crystal; space group; system; theory; remark; result; experiment
cyclo[CH₂CH₂CH₂CH₂CH₂](a) → cyclo[CH₂CH₂CH₂CH₂CH](a) + H(a) step on a TaSi₂(101̄2) slab with Si termination; -; -; harmonic transition-state theory on RPBE//rev-vdW-DF2; "the barrier may be too low, as DFT didn't follow the whole path; the reactant is unbound in this method, so this means little"; "base-10 logarithm of the forward reaction rate constant in s⁻¹ at 200 °C -3.3; base-10 logarithm of the forward reaction rate constant in s⁻¹ at 300 °C -0.6; base-10 logarithm of the forward reaction rate constant in s⁻¹ at 400 °C 1.2"; -
silver; Fm3̄m; -; r2SCAN; -; unit cell dimension a 4.106 Å; a = 4.08 Å (photographic X-ray diffraction)
α-cristobalite SiO₂(101) surface with 2.4 OSi(CH3)3 and 2.4 OH groups per nm²; -; "surface C atom (bonded to 3 H, and to C of the adsorbate; 0.6 Å below the adsorbate-free surface's top heavy atom) beside reacted CO2 (turned into C2H3O2 (with CH3 from the slab, on Si)), coverage 0.61 per nm²"; r2SCAN ΔSCF on r2SCAN+rVV10 geometries; "its lab check passed, but had no case like this; one of several forms of this termination; other products may be lower"; C 1s core-level binding energy (CLBE, from the surface's pre-adsorption vacuum level, aligned to one measured peak) 290.10 eV; -
the aqueous equilibrium [Cd(HO2)(H2O)5]⁺ ⇌ [Cd(H2O2)(OH)2(H2O)2] + H2O + H⁺; -; ligand, in any protonation state: peroxide; DLPNO-CCSD(T)/CBS//B3LYP-D4 plus ωB97M-V/SMD solvation with no outer waters and a literature proton hydration energy; "the same calculation in ωB97M-V/SMD missed its lab check; the method's mean absolute error on like measurements is 4.4 log units; a structure keeps a stray imaginary mode"; acid ionization constant (pK_a) at 25 °C 10.5; -
polar orthorhombic (Pca21) ZrO2 with Gd on 6.25% of the cation sites and compensating vacancies on 1.56% of the O sites; -; (001) film at -2% biaxial strain, one quasi-random Zr30Gd2O63 cell; LDA; not checked against measurements; "a-axis length 5.111 Å; unit-cell edge b 4.942 Å; c lattice parameter 5.140 Å"; -
interstitial O in a stack of amorphous HfO2 between W(110) electrodes with 6.2 more O per nm²; -; 3.4 Å inside the electrode from interface 1, 8.8×10¹³ per cm²; HSE06; "one site in one model; includes a wider rearrangement of the stack; only its sign was checked against measurements"; electron barrier shift (positive for an increase in effective work function) -0.04 eV; -
isolated neutral C–Ga atom pair; -; lowest electronic state found, relative to the separate atoms; scalar-relativistic LDA; not checked against measurements; "V(r = 1.5 Å) -1.381 eV; V(r = 1.6 Å) -2.633 eV"; -
the reaction Mo(CH2CHCH2)(CO)* → Mo(CH2CHCH2)* + CO* on Mo(321); -; -; rev-vdW-DF2; the saddle has no imaginary mode on a rigid slab; "length of the breaking Mo-C bond in the transition state 2.91 Å; net adsorbate charge at the transition state from Bader analysis -1.83 e; zero-point energy contribution to the forward activation barrier -0.02 eV"; -